Calculated properties

[r2SCAN+U] Ba3Cu2O5 (Immm): maximum local magnetic moment = 0.51 Bohr magnetons, magnetization = 0.00 T, E(lowest non-FM order) − E(FM) = -127 meV per magnetic atom
[r2SCAN0] La5Si3O13 (P6_3/m): maximum local magnetic moment = 0.15 Bohr magnetons, magnetization = 0.00 T, E(lowest non-FM order) − E(FM) = -2 meV per magnetic atom
[r2SCAN+U] Cu11V6O26 (P-1): maximum local magnetic moment = 0.71 Bohr magnetons, magnetization = 0.00 T, E(lowest non-FM order) − E(FM) = -9 meV per magnetic atom
[r2SCANh] GeV3O9 (C2/c) (remark: the magnetic order is undecided): maximum local magnetic moment = 0.60 Bohr magnetons, magnetization = 0.06 T, E(lowest non-FM order) − E(FM) = 1 meV per magnetic atom
[r2SCAN+rVV10] Na2Sr6Ir (Fm-3m) (remark: the magnetic order is undecided): maximum local magnetic moment = 0.02 Bohr magnetons, magnetization = 0.01 T, unsigned degree of spin polarisation at EF = 6 %
[r²SCAN] Ba3SrRe2O9 (P-3m1): maximum local magnetic moment = 0.69 Bohr magnetons, magnetization = 0.00 T, unsigned degree of spin polarisation at EF = 0.00 %, E(lowest non-FM order) − E(FM) = -82 meV per magnetic atom
[r2SCAN+U] CuCrO2 (P63/mmc): maximum local magnetic moment = 2.44 Bohr magnetons, magnetization = 0.00 T, E(lowest non-FM order) − E(FM) = -7 meV per magnetic atom; vs experimental value: CuCrO2 (R-3m): ordered moment = 2.8 μB (for Cr, give or take 0.2, the largest moment of an elliptical helix, at 5 K, by neutron diffraction, on a single crystal)
[r²SCAN] TiTe (Pnma): maximum local magnetic moment = 1.07 Bohr magnetons, magnetization = 0.00 T, unsigned degree of spin polarisation at EF = 0.00 %, E(lowest non-FM order) − E(FM) = -32 meV per magnetic atom
[r2SCAN+U] LiVSiO4 (Pnma) (remark: the magnetic order is undecided): maximum local magnetic moment = 1.56 Bohr magnetons, magnetization = 0.34 T, E(lowest non-FM order) − E(FM) = 0.0 meV per magnetic atom
[r²SCAN] Ho3CrO6 (R-3) (remark: 4f moments left out; the magnetic order is undecided): maximum local magnetic moment = 2.49 Bohr magnetons, magnetization = 0.00 T, E(lowest non-FM order) − E(FM) = 0.0 meV per magnetic atom
[r²SCAN] Ti6TlBi (Amm2): maximum local magnetic moment = 1.12 Bohr magnetons, magnetization = 0.00 T, unsigned degree of spin polarisation at EF = 0.00 %, E(lowest non-FM order) − E(FM) = -53 meV per magnetic atom
[r2SCAN+U] YNiF5 (C2/c): maximum local magnetic moment = 1.75 Bohr magnetons, magnetization = 0.00 T, E(lowest non-FM order) − E(FM) = -8 meV per magnetic atom
[r²SCAN] CuCrSnS4 (Imma): maximum local magnetic moment = 2.76 Bohr magnetons, magnetization = 0.00 T, E(lowest non-FM order) − E(FM) = -18 meV per magnetic atom
[r2SCAN+U] Mn5Fe4O12 (P-1): maximum local magnetic moment = 3.98 Bohr magnetons, magnetization = 0.15 T, E(lowest non-FM order) − E(FM) = -130 meV per magnetic atom
[r²SCAN] Hf2Ti2C3 (R-3m): maximum local magnetic moment = 0.21 Bohr magnetons, magnetization = 0.00 T, unsigned degree of spin polarisation at EF = 0.00 %, E(lowest non-FM order) − E(FM) = -4 meV per magnetic atom
[r2SCAN+U] Cu6Mn9O20 (P-1) (remark: the magnetic order is undecided): maximum local magnetic moment = 3.48 Bohr magnetons, magnetization = 0.93 T, E(lowest non-FM order) − E(FM) = -12 meV per magnetic atom